Formula, Symmetry, System, Method, Remark, Result, measured
VSSe, P63mc, "freestanding sheet, 2 layers", PBE+D3(BJ), doubtful, work function 5.48 eV, -
(11-20)-oriented magnesium germanium nitride surface, P3m1, 6.4 Å film, HSE06@PBE, -, ionization energy 5.96 eV, -
alpha-germanium selenide, Pnma, "freestanding sheet, 3 layers", LDA, -, electron affinity 3.92 eV, GeSe (Pnma): electron affinity = 4.27 eV (ionisation energy less the band gap)
Al6CuIrMo, I4mm, -, r2SCAN, -, volume 17.0 Å³/atom, -
cryolite-type ScNa3Cl6, -, -, r2SCANh, -, theoretical widest gap near the Fermi level 5.417 eV; theoretical gap between filled and empty levels 5.417 eV, -
(11-20)-oriented InAgAsI surface, R3m, 6.5 Å film, LDA, -, theoretical band gap 0.91 eV, -
GaInSe3, R3m, -, r2SCAN+rVV10, -, lowest optical phonon at the zone centre (negative if imaginary) 38.29 cm⁻¹, -
B2Te5, I4/m, "neutral copper in an interstitial position (Cu(i)), 28-atom cell", PBEsol, -, largest shift of a host atom 0.066 Å, -